Crystal	Space group	Case	Functional	Remark	Mean atomic volume [Å3/atom]	measured
ZrTiSi2	Pmn21	biaxial ε_∥ = +0.8%, (010) plane	PET-OMat-S (machine-learned potential)	-	16.5	-
CaIn2	P63/mmc	-	PET-OMat-S (machine-learned potential)	-	27.8	-
cubic perovskite BaTiO3	-	under uniaxial strain of +2% in the [111] direction	DFT-PBE	-	13.3	unstrained BaTiO3 (Pm-3m): volume 12.86 Å³/atom (diffraction)
TaSiC2	P3m1	biaxial ε_∥ = +1.5%, (0001) plane	DFT-PBE	-	12.7	-
Zn2SeTe	P3m1	+3% uniaxial strain along [0001]	DFT-PBE	-	27.0	-
NaLaHf2O6	Cmmm	-	DFT-r2SCAN	-	13.4	-
In2GaAl3P6	P-4m2	biaxial ε_∥ = -3%, (110) plane	DFT-PBEsol	-	21.2	-
KZn2BO3Cl2	R32	biaxial ε_∥ = -1.6%, (0001) plane	PET-OMat-S (machine-learned potential)	-	21.4	-
WMoO6	P4cc	biaxial ε_∥ = +0.5%, (001) plane	DFT-PBE	-	13.9	-
Cs2K2Fe3O6	C2/m	-	PBE+U	-	21.0	-
MgPb2Zn5Te8	P3m1	-	DFT-PBE	-	33.8	-
V3Mn3Sn2	Amm2	biaxial ε_∥ = +1.6%, (001) plane	DFT-PBEsol	-	14.4	-
PbGeTi2O6	I4mm	biaxial ε_∥ = -3%, (001) plane	PET-OMat-S (machine-learned potential)	-	13.8	-
MgZn3S4	Pm-3m	-	SevenNet-0 (machine-learned potential)	-	17.0	-
BePb4SSe4	I4mm	-	PET-MAD-S 1.6 (machine-learned potential)	-	27.8	-
GeScSbSe4	I-4m2	-	RPBE	-	26.2	-
trigonal Te	P3121	-	PBE+D4	-	32.6	volume 34.00 Å³/atom (diffraction)
Cd2SSe	R3m	-	PET-OMat-S (machine-learned potential)	-	28.0	-
CoPdNi2	R3m	-	PET-OMat-S (machine-learned potential)	-	12.1	-
SiGe	P3m1	-	DFT-PBEsol	-	21.4	-
Pb4S3Se	R-3m	-	DFT-PBEsol	-	26.3	-
Cd2BiPTe6	P31m	-	DFT-PBE	-	31.7	-
Mo3Sb7	Im-3m	under 3 GPa pressure	DFT-PBE	-	22.0	-
ErZnPb	F-43m	biaxial ε_∥ = -1.5%, (001) plane	SevenNet-l3i5 (machine-learned potential)	not the ground state	24.0	-
In2Ga2Al3P7	I-4m2	-	DFT-PBEsol	-	21.7	-
SbAgSn2In2	P-6m2	-	DFT-PBEsol	-	24.6	-
BaTeF6	Fdd2	under uniaxial strain of +1% in the [010] direction	PET-OMat-S (machine-learned potential)	-	17.4	unstrained BaTeF6 (Fdd2): volume 16.11 Å³/atom (diffraction)
HfSi5N8	Pm	-	SevenNet-0 (machine-learned potential)	-	11.6	-
high quartz (SiO2)	-	under 10 GPa pressure	Vashishta (force field)	-	11.5	SiO2 (P6222) at ambient pressure: volume 13.23 Å³/atom (diffraction)
Ag2TaNbO6	R-3	-	MACE-MPA-0 (machine-learned potential)	-	12.6	-
In2Al3As4Sb	R3m	+0.8% uniaxial strain along [11-20]	MACE-MPA-0 (machine-learned potential)	-	26.9	-
Al2AsSb	R3m	-	DFT-PBEsol	-	26.3	-